## L10 MnGa (space group P4/mmm), +1.5% biaxial strain in the (001) plane, other dimensions held
PBE results
magnetic moment per atom: 1.26 μB per atom

## indium monotelluride (space group P63/mmc, #194)
PBE+D3(BJ) results
minimum optical phonon frequency ω_min at the Γ point (imaginary modes negative): 17.61 1/cm

## ordered Al0.5Ga0.5As (space group Cm, #8)
GFN1-xTB (tight binding) results
cell volume per atom: 22.8 Å³/atom

## MgY2O4 (space group I4/mmm, #139), pressure: 8 GPa
PBEsol results
cell volume per atom: 11.2 Å³/atom

## Ti2NbVO8 (space group Pmmm, #47)
SevenNet-0 (machine-learned potential) results
cell volume per atom: 11.1 Å³/atom

## ferrous selenide (space group P63/mmc, #194), pressure: 3 GPa
PBEsol results
cell volume per atom: 14.2 Å³/atom
experiment: FeSe (P4/nmm) at ambient pressure: volume = 19.68 Å³/atom (293 K, diffraction)

## GeBi2Sb2Se7 (space group P3m1, #156)
HSE06@PBE results
remark: doubtful: the step to a band edge, which was taken from another method's bands, may not hold here
calculated minimum direct energy gap: 0.326 eV

## 3C-SiC (space group F-43m), -0.5% biaxial strain in the (111) plane
RPBE results
calculated band gap: 1.44 eV
experiment: unstrained SiC (3C, F-43m): band gap = 2.2 eV (298 K)

## Hg2Sn (space group Fm-3m, #225)
LDA results
minimum optical phonon frequency ω_min at the Γ point (imaginary modes negative): 63.90 1/cm

## GeSb2Se2Te2 (space group R3m), -0.8% biaxial strain in the (0001) plane
rev-vdW-DF2 results
cell volume per atom: 28.3 Å³/atom

## CoNi2Fe3 (space group P3m1, #156)
EAM (force field) results
bulk elastic modulus: 150 GPa

## NaAuCl2 (space group P4/mmm, #123)
SevenNet-0 (machine-learned potential) results
minimum optical phonon frequency ω_min at the Γ point (imaginary modes negative): 35.77 1/cm

## CuZn5O6 (space group P3m1, #156)
PBEsol results
maximum site-projected spin moment: 0.237 μ_B

## In2GaAlN4 (space group P3m1), P3m1 order with 30% unlike pairs
GFN1-xTB (tight binding) results
cell volume per atom: 14.9 Å³/atom

## tin carbide (space group P63mc, #186)
PBEsol results
calculated band gap: 0.87 eV

## nickel diiodide (space group C2/m, #12)
rVV10 results
cell volume per atom: 29.6 Å³/atom

## TaVN2 (space group P-6, #174)
rev-vdW-DF2 results
cell volume per atom: 10.3 Å³/atom

## ordered ZnS0.5Se0.5 (space group P3m1, #156), +3% equibiaxial strain in (0001)
PET-OMat-S (machine-learned potential) results
cell volume per atom: 22.9 Å³/atom

## HfZr2Ti2N5 (space group R-3m)
WC results
density of electronic states g(E) within roughly 0.2 eV on either side of the Fermi level: 0.375 states/eV per atom

## In (space group I4/mmm)
PBEsol results
density of electronic states g(E) within roughly 0.2 eV on either side of the Fermi level: 0.472 states/eV per atom
elastic tensor component C11: 44.20 GPa
elastic tensor component C12: 46.50 GPa
elastic tensor component C13: 45.74 GPa
elastic tensor component C33: 44.17 GPa
elastic tensor component C44: 11.15 GPa
experiment: C11 = 45.4 GPa (body-centered tetragonal, single crystal, 298 K, adiabatic), C12 = 40 GPa (single crystal), C13 = 41.2 GPa (tetragonal, single crystal), C33 = 44.4 GPa (single crystal, 293 K), C44 = 6.55 GPa (single crystal, 293 K)

## HfTi3Si4 (space group Pmmm)
r2SCAN results
density of electronic states g(E) within roughly 0.2 eV on either side of the Fermi level: 0.494 states/eV per atom

## ordered In0.5Al0.5N (space group P3m1, #156)
PBEsol results
cell volume per atom: 12.9 Å³/atom

## Sn2Pb4Se3Te3 (space group Cm, #8)
MACE-MPA-0 (machine-learned potential) results
formation energy from the elements: -0.45 eV atom⁻¹

## MgZn5O6 (space group Cm, #8), -1.2% strain applied along the [100] axis
rigid-ion Morse (force field) results
cell volume per atom: 11.7 Å³/atom

## Sr4Gd2Pt6O13 (space group Fmmm)
PBE+U results
a-axis lattice constant: 7.753 Å
unit-cell edge length b: 7.804 Å
lattice parameter c: 26.63 Å

## Cs2PbCdCl6 (space group P4/mmm, #123)
HSE06@PBE results
calculated band gap: 1.91 eV

## ordered Al0.75In0.25N (space group Pm-3m, #221), pressure: 9 GPa
HSE06@PBE results
calculated minimum direct energy gap: 5.066 eV

## NbIr (space group Pmma)
PET-OMAD-S (machine-learned potential) results
cell volume per atom: 15.6 Å³/atom
experiment: NbIr (P4/mmm): volume = 15.67 Å³/atom (diffraction)

## ZnSnPSb (space group I212121), on the lattice of ZnSnPAs
MACE-MPA-0+D3(BJ) (machine-learned potential) results
Hill-averaged shear modulus G_H: 17.00 GPa
E_Hill: 48.07 GPa
ν_H: 0.414
isotropic aggregate V_P: 4.438 km/s
transverse elastic wave velocity in the polycrystal: 1.703 km/s
θ_D^el: 199.8 K

## In2S2Se (space group P-3m1, #164)
PBE+D3(BJ) results
minimum optical phonon frequency ω_min at the Γ point (imaginary modes negative): -125.5 1/cm

## GaSc3O6 (space group R3), +2% biaxial strain in the (0001) plane, other dimensions held
rev-vdW-DF2 results
calculated band gap: 4.02 eV

## Zr3Nb3CN5 (space group Cm), on the lattice of Ta3Nb3CN5
PBEsol results
calculated band gap: 0.00 eV